Calculated properties

* TlHSe in P-1: HSE06+D3 cell volume per atom 26.1 A^3/atom
* GaMnSi in I4/mmm, +1% biaxial strain parallel to (001): r2SCAN meta-GGA cell volume per atom 13.4 A^3/atom
* β-HfBaP2O8: r2SCAN meta-GGA cell volume per atom 15.0 A^3/atom
* MgCdSSe in R3m: N12-SX cell volume per atom 25.6 A^3/atom
* ordered Ta0.5Nb0.5Rh2Al3 in I4/mmm: HSE06 hybrid DFT cell volume per atom 14.2 A^3/atom
* Sn3Se4Te2 in P3m1, at 3 GPa: HSE06+D3(BJ) cell volume per atom 24.7 A^3/atom
* InAuPd4 in C2/m: DFT (PBEsol) cell volume per atom 15.7 A^3/atom
* TlKRb2I4 in P2/m: rev-vdW-DF2 cell volume per atom 46.7 A^3/atom
* AlZnNi in Pmmm: DFT-LDA cell volume per atom 14.1 A^3/atom
* SnZn2S4 in I-42m: DFT-LDA cell volume per atom 20.9 A^3/atom
* ZrCaN2 in R-3m, P = 12 GPa: SevenNet-0 (machine-learned potential) cell volume per atom 12.6 A^3/atom
* Zn3Cd4S5Te2 in R3m: PET-MAD-S 1.6 (machine-learned potential) cell volume per atom 25.2 A^3/atom
* InY3Mg2 in P-3m1: DFT-LDA cell volume per atom 25.0 A^3/atom
* CaIn4Sb2 in C2/m: r2SCAN meta-GGA cell volume per atom 27.4 A^3/atom
* TiAuAgCs2S4 in C222: r2SCAN+SOC cell volume per atom 27.8 A^3/atom
* Lu3MgO in Pm-3m: PET-OMAD-S (machine-learned potential) cell volume per atom 20.1 A^3/atom
* PtAl3La4Ge4 in C2: HSE06 hybrid DFT cell volume per atom 23.5 A^3/atom
* oxide argyrodite Li6PO5Br: r2SCAN meta-GGA cell volume per atom 10.9 A^3/atom
* GaBa3O in Pm-3m: PET-OMAD-S (machine-learned potential) cell volume per atom 31.1 A^3/atom
* BiPd4In4Sb3 in P-43m: r2SCAN-L cell volume per atom 23.6 A^3/atom
* PtK2S2 in Cmc21: r2SCAN+D3(BJ)-ATM+SOC cell volume per atom 24.4 A^3/atom [observed: PtK2S2 (Immm): volume = 23.82 Å³/atom (diffraction)]
* Zn2Hg2BeSe5 in I-4m2: DFT (PBEsol) cell volume per atom 23.5 A^3/atom
* ordered In1.5Al0.5Se3 in R3: DFT (PBEsol) cell volume per atom 24.1 A^3/atom
* ordered In0.6Al0.4P0.8Sb0.2 in R3m, +1.5% biaxial strain parallel to (0001): GFN1-xTB (tight binding) cell volume per atom 25.0 A^3/atom
* HfTeH2 in Pmn21: r2SCAN meta-GGA cell volume per atom 13.8 A^3/atom
* Al5P3As2 in Imm2: r2SCAN meta-GGA cell volume per atom 21.4 A^3/atom
* La2PdIrAl4 in Amm2: DFT (PBEsol) cell volume per atom 20.4 A^3/atom
* Na2CsBN2 in I4/mmm: PET-MAD-S 1.6 (machine-learned potential) cell volume per atom 16.5 A^3/atom
* In3CdRh2 in Fmmm: PET-MAD-S 1.6 (machine-learned potential) cell volume per atom 21.1 A^3/atom
* ordered CaGe0.5Si0.5 in Amm2: SCAN cell volume per atom 24.1 A^3/atom
* AlNaTe2 in I-42d: DFT (PBEsol) cell volume per atom 33.0 A^3/atom
* In5PN2Sb2 in C2/m: DFT (PBEsol) cell volume per atom 20.0 A^3/atom